Computed values

- germanium monosulfide (GeS) (Pca21, No. 29), (010)-oriented surface: r2SCAN+rVV10 semilocal IP 4.78 eV, electron affinity (semilocal DFT) 3.93 eV; vs experiment: GeS (Pnma): electron affinity = 4.11 eV (photoemission ionisation energy minus band gap); GeS (orthorhombic (GeS-type, Pnma)): ionisation energy = 5.7 eV (photoemission)